Calculated properties

crystal; space group; case; theory; remark; result; observed
InAl5P2Sb4; P1, no. 1; neutral P-on-Al antisite (site 5 of 5), 36-atom supercell, elemental reference states; r²SCAN+D3(BJ)-ATM; doubtful: it includes the strain energy of another functional's geometry; formation enthalpy 2.23 eV; -
PdAu3In2; C2/m, no. 12; -; DFT-PBEsol; -; E_form -0.20 eV atom⁻¹; -
VCr8; I4/mmm, no. 139; (100) face, t_film = 17.0 Å; DFT-HSE06; -; computed energy gap 0.00 eV; -
L21 TaNi2Al; -; (110) face, t_film = 10.5 Å; MGGAC; -; computed energy gap 0.00 eV; bulk TaNi2Al (Heusler, Fm-3m): band gap = 0 eV (a metal, no gap)
SnZrGe2O7; C2; -; DD-r²SCANH+SOC; -; "computed largest energy gap near the Fermi level 4.918 eV; computed energy gap between occupied and unoccupied states 4.918 eV"; -
HfNb2MoO6; R3, no. 146; -; SCAN+rVV10; doubtful: it includes the strain energy of another functional's geometry; E_form -2.48 eV atom⁻¹; -
Fe2PtPdSiGe; P4mm, no. 99; -; DFT-PBEsol; -; average volume per atom 13.2 Å³ per atom; -
Fr3MnO4; Imm2, no. 44; Cl incorporated on the O sublattice (6-fold site), site fraction 1/16; r²SCAN+rVV10; -; "computed largest energy gap near the Fermi level 1.787 eV; computed energy gap between occupied and unoccupied states 1.787 eV"; -
Bi2Sb2Se3Te3; C2/m, no. 12; neutral Bi-on-Se antisite (6-fold site), 30-atom supercell, elemental reference states; r²SCAN+D3(BJ); -; formation enthalpy 1.71 eV; -
caesium hexachloroosmate(IV); Fm-3m, no. 225; -; MACE-MPA-0 (machine-learned potential); -; average volume per atom 33.3 Å³ per atom; -
TaNbInC; P-6m2, no. 187; (11-20) face, t_film = 4.7 Å; HISS; doubtful: it includes the strain energy of another functional's geometry; specific surface energy 2.41 J/m²; -
Hg4SSe3; Pmn2_1, no. 31; P incorporated on the Se sublattice (site 2 of 2), site fraction 1/12; DFT-PBEsol; -; computed energy gap between occupied and unoccupied states 0.000 eV; -
La2WO6; P2_1/c, no. 14; -; HISS; -; bulk elastic modulus 60 GPa; -
Zr2Pd2Cu2GaAl; P-4m2; -; DFT-HSE06; -; bulk elastic modulus 146 GPa; -
Ta6Ag3Au; Amm2, no. 38; -; EAM (force field); doubtful: it relaxed to a cell whose proportions differ from the given one's by over 8%; bulk elastic modulus 144 GPa; -
Y8As4PSe3; R-3m, no. 166; neutral Y vacancy (next to 3 As, 1 P and 2 Se), 32-atom supercell, elemental reference states; DFT (LDA); doubtful: it includes the strain energy of another functional's geometry; formation enthalpy 4.03 eV; -
CuInSn; R-3m; (11-20) surface, 6.7 Å film; PET-OMat-S (machine-learned potential); -; specific surface energy 0.52 J/m²; -
Mg2Cd2S3Te; R3m, no. 160; neutral Cd vacancy (site 1 of 2), calculated in a cell of 32 atoms; DFT-r2SCAN; -; "mean outward NN displacement Δr around the defect -0.065 Å; maximum host-atom displacement Δr_max 0.174 Å"; -
BeZn4Se3Te2; Imm2, no. 44; -; r²SCAN+SOC; -; computed minimum direct band gap 1.535 eV; -
RbZnP; P-6m2, no. 187; (11-20) face, t_film = 12.2 Å; DFT-HSE06; -; specific surface energy 0.41 J/m²; -
Ir5Rh4; I4/mmm; (001) surface, 5.7 Å film; DFT-PBEsol; -; specific surface energy 3.13 J/m²; -
lanthanum orthovanadate; P2_1/c, no. 14; Rh incorporated on the vanadium sublattice, site fraction 1/4; DFT-HSE06; -; "computed largest energy gap near the Fermi level 2.720 eV; computed energy gap between occupied and unoccupied states 2.720 eV"; LaVO4 (P21/c): optical gap = 3.4 eV (roughly, from a Tauc plot that assumes an indirect gap, at room temperature, by diffuse reflectance, on a polycrystal)
SrHfSb2; R-3m, no. 166; (11-20) face, t_film = 4.2 Å; DFT-r2SCAN; -; specific surface energy 0.62 J/m²; -
Mn2Ga2Se5; P-3m1, no. 164; -; optB86b-vdW; not the ground state; net magnetization 1.05 μ_B/atom; -
Mg3ZnN; Pm-3m, no. 221; -; DFT-PBEsol; -; average volume per atom 15.4 Å³ per atom; -
FeRhNi2; I4/mmm; -; DFT-PBEsol; -; net magnetization 1.23 μ_B/atom; -
Mn4Co3Ni; P4/mmm, no. 123; -; MEAM (force field); -; lowest zone-center optical phonon frequency (negative if imaginary) 97.77 cm-1; -
Sr5Ca2; C2/c, no. 15; (001) face, t_film = 10.6 Å; DFT-r2SCAN; -; electron work function 2.57 eV; -
Sr2As; I4/mmm; (100) surface, 11.9 Å film; DFT-HSE06; doubtful: it includes the strain energy of another functional's geometry; specific surface energy 0.46 J/m²; -
CaLa2CBi; P4/mmm; neutral Bi vacancy, 30-atom cell, from the pure elements; DFT-HSE06; doubtful: it includes the strain energy of another functional's geometry; formation enthalpy 4.29 eV; -
RuBi2O6; C2/m, no. 12; S incorporated on the Bi sublattice (8-fold site), site fraction 1/8; DFT-PBEsol; -; near-Fermi-level density of states (DOS, window half-width ≈ 0.4 eV) 0.409 states/eV per atom; -
TiTa2NbC4; P4/mmm, no. 123; -; DFT-r2SCAN; -; average volume per atom 10.9 Å³ per atom; -